First-principles data

Ti<sub>3</sub>Ir<sub>2</sub>Si<sub>3</sub> in P-62m (in the unit cell of Ti<sub>3</sub>Ir<sub>2</sub>Ge<sub>3</sub>) was studied in HSE, where its electronic DOS in a window of about ±0.2 eV centered on the Fermi energy equals 0.560 states/eV per atom.
SrMgS2O8 in R-3 (-1.5% biaxial strain in the (0001) plane) was studied in vdW-DF3-opt1, where its E<sub>strained</sub> − E<sub>unstrained</sub> equals 2.559 meV per atom and its mean biaxial stress (tension positive) equals -2.275 GPa.
Within GGA-PBEsol, Ta6O in C2/m is found to have a calculated band gap of 0.00 eV.
Cs<sub>2</sub>ZrF<sub>6</sub> in P-3m1 (in the unit cell of Cs<sub>2</sub>TiF<sub>6</sub>) was studied in r²SCAN, where its avg. NN distance r<sub>NN</sub> equals 2.239 Å and its mean distance between the zirconium site and the 6 closest atoms equals 2.016 Å.
Mg2Zn3S4Te in R3m (+0.75% biaxial strain in the (0001) plane) was studied in r²SCAN+rVV10+SOC, where its E<sub>strained</sub> − E<sub>unstrained</sub> equals 0.955 meV per atom and its mean biaxial stress (tension positive) equals 0.898 GPa.
Within r²SCAN, ordered LaYP<sub>0.5</sub>Sb<sub>0.5</sub>Bi in P2/m (-2.4% isotropic strain within the (100) plane) is found to have a lattice parameter a of 7.892 Å, a lattice parameter b of 4.331 Å, a c-axis length of 7.596 Å, a density of 6.939 g/cm^3, an avg. NN distance r<sub>NN</sub> of 3.079 Å and a minimum distance from La to its nearest neighbors of 3.005 Å.
Within r²SCAN, Sr6AlFeO2 in Fm-3m (remark: doubtful) is found to have a volume of 27.5 Å^3/atom.
Cs2KLa3Te6 in C2/m (on the lattice of Cs2KAc3Te6) was studied in HSE, where its calculated direct gap E<sub>g</sub>,dir equals 2.641 eV.
cubic HgTe in F-43m (+2.4% isotropic strain within the (001) plane) was studied in r²SCAN, where its density equals 7.560 g/cm^3, its avg. NN distance r<sub>NN</sub> equals 2.863 Å, its minimum distance from Te to its nearest neighbors equals 2.863 Å, its longest Te–X distance (X = first-shell neighbor) equals 2.863 Å and its ε<sub>zz</sub> (z normal to the (001) plane) equals -3.407 %. In the lab, unstrained HgTe (F-43m) shows a density of 8.079 g/cm³ (single crystal, 290 K).
ordered MoSn<sub>1.5</sub>Si<sub>0.5</sub> in Fmm2 was studied in rSCAN (remark: doubtful: it includes the strain energy of another functional's geometry), where its ΔH<sub>f</sub> equals 0.11 eV per atom.
Within r²SCAN, ordered BeZn<sub>1.5</sub>Cd<sub>0.5</sub>Se<sub>2</sub>Te in P1 is found to have an electron effective mass m* of 0.16 mₑ.
Na<sub>2</sub>CsNbO<sub>4</sub> in I-42m (-2% isotropic strain within the (001) plane) was studied in HSE, where its calculated band gap equals 5.44 eV.
Within GGA-PBEsol, Be<sub>2</sub>PN<sub>3</sub> in Cmc2<sub>1</sub> (uniaxial strain ε = +0.75% along [001]) is found to have a calculated direct gap E<sub>g</sub>,dir of 4.926 eV.
Within SevenNet-0+D3(BJ) (machine-learned potential), SrZnB2O5 in C2 is found to have a ΔH<sub>f</sub> of -2.50 eV per atom.
HfAg<sub>3</sub>S<sub>4</sub> in P-43m was studied in SCAN, where its electronic DOS in a window of about ±0.2 eV centered on the Fermi energy equals 0.765 states/eV per atom.
Within GGA-PBEsol, wurtzite MgTe (at 3 GPa) is found to have a volume of 31.1 Å^3/atom. When MgTe (P63mc) at ambient pressure is measured, the volume is 32.42 Å³/atom (diffraction).
BaHgIn<sub>3</sub> in I-4m2 was studied in GGA-PBEsol, where its ΔH<sub>f</sub> equals -0.42 eV per atom.
Mg<sub>3</sub>PtSi<sub>3</sub>Ge<sub>2</sub> in P-62m was studied in r²SCAN-L, where its ΔH<sub>f</sub> equals -0.09 eV per atom.
Ba<sub>2</sub>ZnSi in R3m was studied in r²SCAN, where its density equals 4.106 g/cm^3, its avg. NN distance r<sub>NN</sub> equals 2.977 Å, its lattice parameter a equals 4.355 Å, its c-axis length equals 27.20 Å and its mean distance between the zinc site and the 3 closest atoms equals 2.514 Å.
Rh<sub>3</sub>Ga in Pm-3m was studied in r²SCAN, where its volume equals 13.8 Å^3/atom.
A15 V<sub>3</sub>Ge (uniaxial strain ε = -1.5% along [001]) was studied in HSE, where its calculated band gap equals 0.00 eV. Experimentally, unstrained V3Ge (Pm-3n) has a band gap of 0 eV (a metal, no gap).
Al<sub>4</sub>NAs<sub>3</sub> in Amm2 (+3% isotropic strain within the (010) plane) was studied in GGA-PBEsol, where its minimum optical phonon frequency ω<sub>min</sub> at the Γ point (imaginary modes negative) equals -101.4 1/cm.
Within r²SCAN, ordered Ga<sub>0.5</sub>Al<sub>0.5</sub>P in R3m (+1.5% equibiaxial strain in (0001), other strain components zero) is found to have an E<sub>strained</sub> − E<sub>unstrained</sub> of 6.028 meV per atom and a mean biaxial stress (tension positive) of 3.185 GPa.
Hg5Se2Te3 in R3m (-0.75% uniaxial strain along [1-100]) was studied in r²SCAN (remark: without LO-TO splitting), where its highest phonon wavenumber at q = 0 (without LO–TO splitting) equals 167 1/cm.